Calculated properties

[AFQMC] zinc-blende AlAs (F-43m): cohesive energy Ec = 3.886 eV per atom; vs experiment: cohesive energy 3.78 eV per atom
[rSCAN] In1 O2 Sn1 (#166) (remark: doubtful: it includes the strain energy of another functional's geometry): heat of formation = -1.40 eV per atom
[r2SCAN+SOC] As2 Au1 Ge1 (#12), under an applied pressure of 5 GPa: mean density of states in a window of roughly ±0.2 eV centred on EF = 0.310 states/eV per atom, avg. Fermi velocity vF = 9.361 10⁵ m/s
[GGA-PBEsol] Ca4 Mg1 Se5 (#166): volume per atom = 24.2 Å³/atom
[PET-OMAD-S (machine-learned potential)] NbS (niobium(II) sulfide) (#187): Hill shear modulus = 77.43 GPa, Hill Young's modulus EH = 201.9 GPa, second-order elastic constant C11 = 231.7 GPa, second-order elastic constant C12 = 122.8 GPa, second-order elastic constant C13 = 137.3 GPa, second-order elastic constant C33 = 301.3 GPa
[r2SCAN+D3(BJ)] As1 Sb3 Se4 Te2 (#6) (remark: without LO-TO splitting): ω_max(Γ) = 222 cm^-1
[MS0] 4H-carborundum (#186), under an applied pressure of 15 GPa: calculated energy band gap = 2.77 eV; vs experiment: SiC (4H, P63mc) at ambient pressure: band gap 3.2 eV (300 K)
[r2SCAN+rVV10] Au3 Ir1 (#139): volume per atom = 16.4 Å³/atom
[PET-MAD-S 1.6 (machine-learned potential)] Ge2 In3 Rh1 Zr3 (#189) (remark: doubtful: the cell is unstable against strain in DFT): second-order elastic constant C44 = 57.60 GPa, Poisson's ratio (Hill) = 0.353, polycrystalline longitudinal sound velocity = 4.419 km s⁻¹, polycrystalline transverse sound velocity = 2.104 km s⁻¹, Debye temperature (elastic) = 261.9 K
[r²SCAN] Ir1 Ta3 Zr2 (#166): volume per atom = 19.4 Å³/atom
[GGA-PBEsol] Ca1 F4 Sr1 (#166): calculated smallest direct gap = 7.048 eV
[GGA-PBEsol] As1 In4 P1 Sb2 (#8), +1.2% shear, axes [010] and [100]: min. optical phonon freq. at Γ (imag. as negative) = 32.78 cm^-1
[HSE] ZnP2 (zinc diphosphide) (#33): calculated energy band gap = 2.18 eV; vs experiment: ZnP2 (β): band gap 1.6 eV (single crystal, direct, forbidden transition, E perpendicular to c, optical absorption)
[GGA-PBEsol] TaNiCo (P63/mmc), on the lattice of TaIrCo: mean density of states in a window of roughly ±0.2 eV centred on EF = 0.937 states/eV per atom, maximum atom-resolved spin moment = 0.000 μ_B
[PET-MAD-S 1.6 (machine-learned potential)] cinnabar CdTe (P3121), +1.2% biaxial strain in the (10-10) plane (remark: without LO-TO splitting): ω_max(Γ) = 153 cm^-1; vs experiment: unstrained CdTe (F-43m): highest zone-centre phonon 141 cm⁻¹ (Raman scattering)
[r²SCAN] Al4 Cd1 Pd1 Y2 (#38): total EPC strength λ = 0.326, average distance an electron travels between collisions at 300 K = 6.938 nm
[GGA-PBEsol] Ga2Al2P3N (R3m): Debye temperature (elastic) = 479.5 K
[GFN1-xTB (tight binding)] C (carbon) (#227), +3.38% shear, axes [001] and [110]: min. optical phonon freq. at Γ (imag. as negative) = 1286 cm^-1
[r²SCAN] TiZrC (P3m1): volume per atom = 15.4 Å³/atom
[r²SCAN] Sb2O5 (antimonic oxide) (#43), +1% biaxial strain parallel to (001) (remark: without LO-TO splitting): ω_max(Γ) = 898 cm^-1
[r2SCAN+rVV10] As1 Cd1 N1 Th1 (#166), +0.75% strain applied along the [11-20] axis: volume per atom = 20.7 Å³/atom
[GGA-PBEsol] Au3 Ge1 Sr2 (#166), -0.75% biaxial strain parallel to (0001): mean density of states in a window of roughly ±0.2 eV centred on EF = 0.418 states/eV per atom, ΔE vs. the undeformed cell = 1.004 meV/atom, direction-averaged in-plane stress σip (positive for tension) = -1.015 GPa
[r²SCAN] B2 Ga1 Rh2 (#139): volume per atom = 11.1 Å³/atom
[LDA] C1 Ga1 Nb1 Zr1 (#187): volume per atom = 14.8 Å³/atom